Compound & Symmetry & System & observed & Theory & Average volume per atom [Å³/atom] \\
\hline
ordered AlAs0.75Sb0.25 & #25 & - & - & PET-OMAD-S (machine-learned potential) & 24.3 \\
Ba2Cd3AgGe4 & #21 & - & - & r2SCAN+SOC & 24.5 \\
ZrGeO4 & #65 & -0.8% (010) biaxial strain & unstrained ZrGeO4 (I41/a): volume = 10.41 Å³/atom (diffraction) & PBEsol & 11.0 \\
Al6As5Sb & #156 & - & - & GFN1-xTB (tight binding) & 22.2 \\